{"compound": "monoclinic NiCo(PO4)2", "space_group": "P21/m", "method": "DFT-HSE06", "max. abs. magnetic moment per Co atom (within atomic spheres) [μB]": 3.11, "max. abs. magnetic moment per Ni atom (within atomic spheres) [μB]": 1.07}
{"compound": "monoclinic Ni2Te3O8", "space_group": "C2/c", "method": "DFT-HSE06", "max. abs. magnetic moment per Ni atom (within atomic spheres) [μB]": 1.71}
{"compound": "MgCrCl4", "space_group": "C2/c", "method": "DFT-HSE06", "max. abs. magnetic moment per Cr atom (within atomic spheres) [μB]": 3.45}
{"compound": "trigonal KAgIrF6", "space_group": "P312", "method": "DFT-HSE06", "max. abs. magnetic moment per Ir atom (within atomic spheres) [μB]": 0.55}
{"compound": "rhombohedral Li(O2)4", "space_group": "R-3m", "method": "DFT-HSE06", "max. abs. magnetic moment per O atom (within atomic spheres) [μB]": 0.54}
{"compound": "monoclinic VO3", "space_group": "C2/m", "method": "DFT-HSE06", "max. abs. magnetic moment per O atom (within atomic spheres) [μB]": 0.56}
{"compound": "Fe3IBr7", "space_group": "P1", "method": "DFT-HSE06", "max. abs. magnetic moment per Fe atom (within atomic spheres) [μB]": 4.03, "max. abs. magnetic moment per I atom (within atomic spheres) [μB]": 0.23, "max. abs. magnetic moment per Br atom (within atomic spheres) [μB]": 0.19}
{"compound": "monoclinic K3Na3CuBr8", "space_group": "C2/m", "method": "DFT-HSE06", "max. abs. magnetic moment per Cu atom (within atomic spheres) [μB]": 0.63}
{"compound": "trigonal TaVMoO6", "space_group": "P-31c", "method": "DFT-HSE06", "max. abs. magnetic moment per V atom (within atomic spheres) [μB]": 1.52, "max. abs. magnetic moment per Mo atom (within atomic spheres) [μB]": 1.20}
{"compound": "monoclinic FrCoP", "space_group": "C2/m", "method": "DFT-HSE06", "max. abs. magnetic moment per Co atom (within atomic spheres) [μB]": 0.47}
{"compound": "orthorhombic Ba3TiP3", "space_group": "Cmce", "method": "DFT-HSE06", "max. abs. magnetic moment per Ti atom (within atomic spheres) [μB]": 0.51}
{"compound": "trigonal Cs3TlCo2F8", "space_group": "P-3m1", "method": "DFT-HSE06", "max. abs. magnetic moment per Co atom (within atomic spheres) [μB]": 2.50}
{"compound": "Li3V5O8", "space_group": "C2/m", "method": "DFT-HSE06", "max. abs. magnetic moment per V atom (within atomic spheres) [μB]": 2.09}
{"compound": "dittmarite-type NH4NiPO4·H2O", "method": "DFT-HSE06", "max. abs. magnetic moment per Ni atom (within atomic spheres) [μB]": 1.73}
{"compound": "Ni2SbO3", "space_group": "P-1", "method": "DFT-HSE06", "max. abs. magnetic moment per Ni atom (within atomic spheres) [μB]": 1.65, "max. abs. magnetic moment per O atom (within atomic spheres) [μB]": 0.12}
{"compound": "monoclinic Sr6Ca2Mn5Fe3O24", "space_group": "P2", "method": "DFT-HSE06", "max. abs. magnetic moment per Fe atom (within atomic spheres) [μB]": 3.53, "max. abs. magnetic moment per Mn atom (within atomic spheres) [μB]": 2.75}
{"compound": "rhombohedral FeCr(PO4)2", "space_group": "R3", "method": "DFT-HSE06", "max. abs. magnetic moment per Fe atom (within atomic spheres) [μB]": 4.02, "max. abs. magnetic moment per Cr atom (within atomic spheres) [μB]": 2.54}
{"compound": "CoPtTeO6", "space_group": "P42nm", "method": "DFT-HSE06", "max. abs. magnetic moment per Co atom (within atomic spheres) [μB]": 2.59}
{"compound": "monoclinic BaCaMoF7", "space_group": "P21/c", "method": "DFT-HSE06", "max. abs. magnetic moment per Mo atom (within atomic spheres) [μB]": 1.73}
{"compound": "rhombohedral Co(OH)F", "space_group": "R3m", "method": "DFT-HSE06", "max. abs. magnetic moment per Co atom (within atomic spheres) [μB]": 2.62}
{"compound": "NaAg5Cl12", "space_group": "P-1", "method": "DFT-HSE06", "max. abs. magnetic moment per Ag atom (within atomic spheres) [μB]": 0.41, "max. abs. magnetic moment per Cl atom (within atomic spheres) [μB]": 0.25}
{"compound": "tetragonal CoFeAlO4", "space_group": "P4122", "method": "DFT-HSE06", "max. abs. magnetic moment per Fe atom (within atomic spheres) [μB]": 4.04, "max. abs. magnetic moment per Co atom (within atomic spheres) [μB]": 2.50, "max. abs. magnetic moment per O atom (within atomic spheres) [μB]": 0.15}
{"compound": "hexagonal Cs3Cr2I9", "space_group": "P63/mmc", "method": "DFT-HSE06", "max. abs. magnetic moment per Cr atom (within atomic spheres) [μB]": 3.18}
{"compound": "monoclinic Cs2Cu2F7", "space_group": "C2/m", "method": "DFT-HSE06", "max. abs. magnetic moment per Cu atom (within atomic spheres) [μB]": 0.48}
{"compound": "monoclinic CaCo3O(PO4)3", "space_group": "P21/m", "method": "DFT-HSE06", "max. abs. magnetic moment per Co atom (within atomic spheres) [μB]": 3.12, "max. abs. magnetic moment per O atom (within atomic spheres) [μB]": 0.19}
{"compound": "Y2CuB4O10", "space_group": "P21/c", "method": "DFT-HSE06", "max. abs. magnetic moment per Cu atom (within atomic spheres) [μB]": 0.75}
{"compound": "monoclinic Cu3Fe2(SeO3)6", "space_group": "P21/c", "method": "DFT-HSE06", "max. abs. magnetic moment per Fe atom (within atomic spheres) [μB]": 4.02, "max. abs. magnetic moment per Cu atom (within atomic spheres) [μB]": 0.77, "max. abs. magnetic moment per O atom (within atomic spheres) [μB]": 0.11}
{"compound": "monoclinic Sr3GaIrO7", "space_group": "Cm", "method": "DFT-HSE06", "max. abs. magnetic moment per Ir atom (within atomic spheres) [μB]": 0.82, "max. abs. magnetic moment per O atom (within atomic spheres) [μB]": 0.28}
{"compound": "bilayer iridate Sr3Ir2O7", "space_group": "I4/mmm", "method": "DFT-HSE06", "max. abs. magnetic moment per Ir atom (within atomic spheres) [μB]": 0.48, "max. abs. magnetic moment per O atom (within atomic spheres) [μB]": 0.16, "experiment": "Sr3Ir2O7 (bilayer Ruddlesden-Popper, Ccce): ordered moment = 0.35 μB (single crystal, for Ir, single-crystal neutron diffraction)"}
{"compound": "tetragonal PdIrO4", "space_group": "I41md", "method": "DFT-HSE06", "max. abs. magnetic moment per Ir atom (within atomic spheres) [μB]": 0.40, "max. abs. magnetic moment per O atom (within atomic spheres) [μB]": 0.11}
{"compound": "MgV4O8", "space_group": "Pm", "method": "DFT-HSE06", "max. abs. magnetic moment per V atom (within atomic spheres) [μB]": 1.51}
{"compound": "hexagonal Ca2Y3Si3O13", "space_group": "P63/m", "method": "DFT-HSE06", "max. abs. magnetic moment per O atom (within atomic spheres) [μB]": 0.84}